Calculated properties

Within DFT (PBEsol), LiZrRuSb in F-43m, No. 216 is found to have a V/N of 16.2 A^3/atom.
Within optB88-vdW+U, Co4SbAs3S4 in P1, No. 1 (remark: doubtful) is found to have a harmonic mean of the directional hole effective masses of 0.368 m0.
NbV2Al in I4/mmm, No. 139 was studied in PET-OMat-S (machine-learned potential), where its shear sound speed (polycrystalline) equals 2.776 km/s and its Debye temperature from elastic constants equals 374.6 K.
CsSnO6I in P312, No. 149 was studied in PBE0+SOC (remark: without LO-TO splitting), where its maximum zone-center phonon frequency (no LO-TO splitting) equals 713 cm⁻¹.
Within r2SCAN+rVV10+SOC, LaRhGa3 in I4mm, No. 107 is found to have a V/N of 19.5 A^3/atom.
GaAsO4 in Cmmm (on the lattice of AlAsO4) was studied in ωB97X, where its calculated smallest direct gap equals 8.809 eV.
Within DFT (LDA), InGa2Al in Pmmm is found to have a N(E) within ~0.2 eV of E_F of 0.411 states/eV per atom and a Fermi-surface average of v_F of 10.24 10⁵ m/s.
Zr2N2Se in P63/mmc, No. 194 was studied in hybrid DFT (HSE06) (remark: without LO-TO splitting), where its maximum zone-center phonon frequency (no LO-TO splitting) equals 667 cm⁻¹.
Within PET-OMat-S (machine-learned potential), Sc2Sn in I4/mmm, No. 139 (remark: doubtful: it relaxed to a cell whose proportions differ from the given one's by over 8%) is found to have a V/N of 23.2 A^3/atom.
Ba2MnZn2As2O2 in I4/mmm, No. 139 ((001) plane strained biaxially by +1%) was studied in DFT (PBEsol), where its N(E) within ~0.2 eV of E_F equals 0.286 states/eV per atom, its spin polarization ratio near the Fermi energy equals -67.64 %, its largest on-site spin moment equals 3.951 μ_B, its E(ε) − E(0) equals 0.347 meV per atom and its avg. in-plane stress (+ = tension) equals 0.735 GPa.
Within MACE-MPA-0 (machine-learned potential), AuAsTe4 in C2/m, No. 12 (+1.5% axial strain in the [100] direction) is found to have a lowest optical-branch frequency at the BZ center (negative for an imaginary mode) of 38.53 cm⁻¹.
FePdNi in I4mm, No. 107 was studied in hybrid DFT (HSE06), where its stiffness matrix element C44 equals 32.37 GPa and its largest on-site spin moment equals 3.449 μ_B.
Within DFT (PBEsol), SrBa2Zn2Ga2 in R-3m, No. 166 is found to have an E_f of -0.31 eV per atom.
Within GAM, In2PAs in P21/m, No. 11 is found to have a bulk modulus of 39 GPa.
Within hybrid DFT (HSE06), BaLaZn2Ga2 in P-3m1, No. 164 is found to have a V/N of 26.1 A^3/atom.
Within DFT (PBEsol), Y2C3N6 in C2/m, No. 12 ((001) plane strained biaxially by -1.2%) is found to have a calculated electronic band gap of 2.31 eV.
Zr3Ti6C2N in C2/m, No. 12 was studied in DFT (r2SCAN), where its N(E) within ~0.4 eV of E_F equals 0.756 states/eV per atom, its maximum zone-centre phonon frequency ω_max of the modelled cell equals 638.3 cm⁻¹ and its ZrTi2N–ZrTi2C mixing energy (Cmmm endmembers as reference) equals -2.251 meV per atom.
WC-type ruthenium monoboride ((10-10) plane strained biaxially by -1%) was studied in SG4, where its N(E) within ~0.2 eV of E_F equals 0.273 states/eV per atom, its Fermi-surface average of v_F equals 6.678 10⁵ m/s, its E(ε) − E(0) equals 4.728 meV per atom and its avg. in-plane stress (+ = tension) equals -7.576 GPa.
Within DFT (PBEsol), InAl3Sb2P2 in P3m1, No. 156 is found to have an E_f of -0.22 eV per atom.
Mn3W3Si2 in R32, No. 155 was studied in MACE-MPA-0 (machine-learned potential), where its Hill shear modulus equals 114.1 GPa, its Hill-averaged Young's modulus equals 289.7 GPa, its maximum zone-centre phonon frequency ω_max of the modelled cell equals 338.9 cm⁻¹, its Mn3Si–W3Si mixing energy (Pm-3n endmembers as reference) equals 12.54 meV per atom, its Poisson's ratio (Voigt–Reuss–Hill average) equals 0.269 and its polycrystalline longitudinal sound velocity equals 5.434 km/s.
Ti2SSe3 in Pm, No. 6 (+3% uniaxial deformation along [100], cell otherwise fixed) was studied in HSE06+D3(BJ), where its calculated electronic band gap equals 0.00 eV.
Rh3Ag2Sb in P-3m1, No. 164 ((0001) plane strained biaxially by +1.2%) was studied in DFT (r2SCAN), where its lowest optical-branch frequency at the BZ center (negative for an imaginary mode) equals 74.60 cm⁻¹.
Within DFT (LDA), GaAl2N3 in P-3m1 (-1% uniaxial strain along [11-20]) is found to have a calculated smallest direct gap of 4.077 eV. When GaAl2N3 (alloy, P63mc) is measured, the band gap is 4.87 eV (film, optical transmittance and reflectance).
Within BEEF-vdW, MoRu3Si4 in R3 is found to have an E_f of -0.52 eV per atom.
Within r2SCAN+D4+SOC, Ag2Sb2SeS5 in Cm, No. 8 (remark: doubtful: it includes the strain energy of another functional's geometry) is found to have an E_f of -0.11 eV per atom.
Within PET-OMat-S (machine-learned potential), HfCo3 in Pm-3m, No. 221 is found to have a Hill shear modulus of 57.63 GPa, a Hill-averaged Young's modulus of 154.9 GPa, a stiffness matrix element C11 of 199.3 GPa, a stiffness matrix element C12 of 148.6 GPa, a stiffness matrix element C44 of 98.97 GPa and a Poisson's ratio (Voigt–Reuss–Hill average) of 0.344.
Within DFT (LDA), calcium pyroniobate in C2/m, No. 12 is found to have a V/N of 15.3 A^3/atom. Experimentally, Ca2Nb2O7 (Pna21) has a volume of 12.73 Å³/atom (293 K, diffraction).
LaLi4Ag2 in I4/mmm, No. 139 was studied in PET-OMAD-S (machine-learned potential), where its E_f equals -0.01 eV per atom.
Within rigid-ion Morse (force field), delafossite copper aluminum oxide in R-3m, No. 166 (under biaxial strain of +1.5% in the (10-10) plane, other dimensions fixed) is found to have an E(ε) − E(0) of 7.548 meV per atom and an avg. in-plane stress (+ = tension) of 7.817 GPa.
Within DFT (PBEsol), LiBaBi in P4/nmm is found to have a bulk modulus of 30 GPa.
AuAsS in Pnma, No. 62 was studied in DFT (r2SCAN), where its mass density equals 7.389 g/cc, its mean NN distance equals 2.307 Å, its a-axis length equals 12.07 Å, its b-axis lattice constant equals 3.868 Å, its cell parameter along the c axis equals 5.854 Å and its ⟨d_NN⟩ (Au site, 4-fold coordination) equals 2.516 Å.
Within N12, Be2Si2P3Bi in C2, No. 5 is found to have an electron band mass of 0.22 m0.